{"compound": "cubic TiSiO4 (titanium orthosilicate)", "space_group": "F-43m, no. 216", "system": "P = 6 GPa", "method": "WC", "electron band mass [mₑ]": 3.28}
{"compound": "rhombohedral Na2NbO6Ta", "space_group": "R3, no. 146", "system": "(0001) in-plane biaxial strain of +2%, no out-of-plane cell relaxation", "method": "CHGNet 0.3.0 (machine-learned potential)", "strain energy [meV/atom]": 6.471, "average in-plane stress (σ_xx + σ_yy)/2 (tensile > 0) [GPa]": 3.904}
{"compound": "rhombohedral In2SeTe", "space_group": "R3m, no. 160", "method": "PBE+D3", "remark": "doubtful", "elastic constant C44 [GPa]": 8.21, "Poisson's ratio ν_H in the Hill approximation": 0.287}
{"compound": "tetragonal Al4CuRh", "space_group": "I422, no. 97", "system": "uniaxial strain ε = +1.2% along [001]", "method": "PBEsol", "a [Å]": 5.971, "c-axis length [Å]": 5.064, "mass per unit volume [g/cm^3]": 5.047, "mean nearest-neighbour distance [Å]": 2.553, "minimum distance from Al to its nearest neighbors [Å]": 2.563, "maximum distance from Al to its first-shell neighbors [Å]": 3.212}
{"compound": "WSeTe", "system": "sheet, +6% uniaxial strain along a shortest lattice vector", "method": "r²SCAN", "electron work function [eV]": 5.0}
{"compound": "orthorhombic Hf3O8V", "space_group": "Amm2, no. 38", "method": "PBE", "remark": "doubtful", "DOS near E_F (about ±0.4 eV) [states/eV per atom]": 0.176, "spin polarization P close to the Fermi level [%]": 99.87}
{"compound": "trigonal C2SbTa", "space_group": "P3m1, no. 156", "method": "PBE+D3(BJ)", "mass per unit volume [g/cm^3]": 7.981, "mean nearest-neighbour distance [Å]": 2.111, "a [Å]": 3.423, "c-axis length [Å]": 20.10, "Sb-site bond distance averaged over the first neighbor shell [Å]": 2.190}
{"compound": "rhombohedral BInN2", "space_group": "R32, no. 155", "method": "rev-vdW-DF2", "DOS near E_F (about ±0.4 eV) [states/eV per atom]": 0.130}
{"compound": "trigonal Cd2SeTe", "space_group": "P3m1, no. 156", "system": "(0001)-plane biaxial strain: +3%", "method": "PET-MAD-S 1.6 (machine-learned potential)", "volume [Å³/atom]": 33}
{"compound": "monoclinic LuO8ScTa2", "space_group": "P2, no. 3", "system": "uniaxial strain ε = +1.5% along [001]", "method": "PBE", "theoretical minimum direct band gap [eV]": 4.012}
{"compound": "cubic double perovskite strontium nickel molybdate", "method": "PBE", "theoretical band gap [eV]": 0.8, "lab value": "Sr2NiMoO6 (I4/m): band gap = 2.1 eV (nanostructure, optical absorption)"}
{"compound": "trigonal Ge2Te5Y2", "space_group": "P3m1, no. 156", "system": "P3m1 ordering, 36% unlike pairs", "method": "rVV10", "DOS near E_F (about ±0.4 eV) [states/eV per atom]": 0.226, "relative energy taking the P-3m1 atomic ordering with 29% unlike-species pairs as zero [meV/atom]": 12.55}
{"compound": "Ga3AlIn2N6", "space_group": "P31m", "system": "-1.5% uniaxial strain along [1-100]", "method": "r²SCAN", "volume [Å³/atom]": 12}
{"compound": "rhombohedral AlAsNP", "space_group": "R3m, no. 160", "method": "PBEsol", "remark": "doubtful: the gap is so narrow that the bands may be crossed or inverted", "theoretical band gap [eV]": 0.1}
{"compound": "HfZr3O8", "space_group": "C2/c", "method": "WC", "remark": "doubtful: it includes the strain energy of another functional's geometry", "total energy with respect to the P-4m2-ordered phase [meV/atom]": 0.467}
{"compound": "orthorhombic CTaTi", "space_group": "Imma, no. 74", "system": "(001)-plane biaxial strain: +1.5%", "method": "PBEsol", "remark": "doubtful: the average over energy may be far from the value at the Fermi level itself, and can even change the other way", "DOS near E_F (about ±0.4 eV) [states/eV per atom]": 0.614}
{"compound": "1T-titanium ditelluride", "space_group": "P-3m1, no. 164", "method": "r²SCAN+rVV10", "DOS near E_F (about ±0.2 eV) [states/eV per atom]": 0.391, "mean magnitude of the group velocity on the Fermi surface [10⁵ m/s]": 4.035}
{"compound": "trigonal Ge3Pb", "space_group": "P3m1, no. 156", "method": "PET-MAD-S 1.6 (machine-learned potential)", "modulus of rigidity (Hill average) [GPa]": 25.81, "E_VRH [GPa]": 66.34, "elastic constant C11 [GPa]": 87.04, "elastic constant C12 [GPa]": 34.19, "elastic constant C13 [GPa]": 30.21, "elastic constant C33 [GPa]": 100.4}
{"compound": "monoclinic Al2GaN3", "space_group": "Cm, no. 8", "method": "PBEsol", "electron band mass [mₑ]": 0.27}
{"compound": "orthorhombic NiPtSi2", "space_group": "Pmn21, no. 31", "method": "LDA", "DOS near E_F (about ±0.2 eV) [states/eV per atom]": 0.266}
{"compound": "trigonal GeO8SiZn4", "space_group": "P3m1, no. 156", "method": "rigid-ion Morse (force field)", "modulus of rigidity (Hill average) [GPa]": 36.73, "E_VRH [GPa]": 99.64, "elastic constant C11 [GPa]": 140.0, "elastic constant C12 [GPa]": 99.03, "elastic constant C13 [GPa]": 66.01, "elastic constant C33 [GPa]": 339.0}
{"compound": "trigonal Co2LaO6Y", "space_group": "P-3m1, no. 164", "method": "PBEsol", "remark": "not the ground state", "volume [Å³/atom]": 13}
{"compound": "monoclinic N2OSiZr", "space_group": "Cc, no. 9", "method": "PBE", "mean distance between the zirconium site and the 4 closest atoms [Å]": 2.085}
{"compound": "tetragonal InN2Y", "space_group": "P4/nmm, no. 129", "system": "(001)-plane biaxial strain: +0.75%", "method": "PBE", "volume [Å³/atom]": 14}
{"compound": "rhombohedral GaS (gallium(II) sulfide)", "space_group": "R-3m, no. 166", "system": "(0001)-plane biaxial strain: +1.2%", "method": "LDA", "volume [Å³/atom]": 21, "lab value": "unstrained GaS (P63/mmc): volume = 21.57 Å³/atom (diffraction)"}
{"compound": "hexagonal Ge3Si", "space_group": "P-6m2, no. 187", "system": "uniaxial strain ε = +3% along [0001]", "method": "TPSS", "remark": "doubtful: the gap is so narrow that the bands may be crossed or inverted", "theoretical minimum direct band gap [eV]": 0.380}
{"compound": "tetragonal Li2CaGeO4 (lithium calcium germanate)", "space_group": "I-42m, no. 121", "system": "(001)-plane biaxial strain: -1.5%", "method": "rigid-ion Morse (force field)", "volume [Å³/atom]": 11, "lab value": "unstrained Li2CaGeO4 (I-42m): volume = 10.89 Å³/atom (diffraction)"}
{"compound": "trigonal Fe2O7Rb2Sb2", "space_group": "P-3m1, no. 164", "method": "r²SCAN", "maximum site-projected spin moment [Bohr magnetons]": 3.950}
{"compound": "monoclinic CdO6Zn5", "space_group": "Cm, no. 8", "system": "(010) in-plane biaxial strain of -4.5%, no out-of-plane cell relaxation", "method": "PBE", "mean nearest-neighbour distance [Å]": 1.955, "minimum distance from O to its nearest neighbors [Å]": 1.919, "maximum distance from O to its first-shell neighbors [Å]": 2.143}
{"compound": "Ti3Mo2Cu5", "space_group": "P3m1", "method": "EAM (force field)", "volume [Å³/atom]": 15}
{"compound": "monoclinic O8Si3Zr", "space_group": "Pm, no. 6", "method": "PBE", "theoretical minimum direct band gap [eV]": 4.010}
{"compound": "InGaO3", "space_group": "R-3", "system": "-0.5% biaxial strain in the (0001) plane", "method": "r²SCAN", "volume [Å³/atom]": 11, "lab value": "unstrained InGaO3 (P63/mmc): volume = 11.42 Å³/atom (diffraction)"}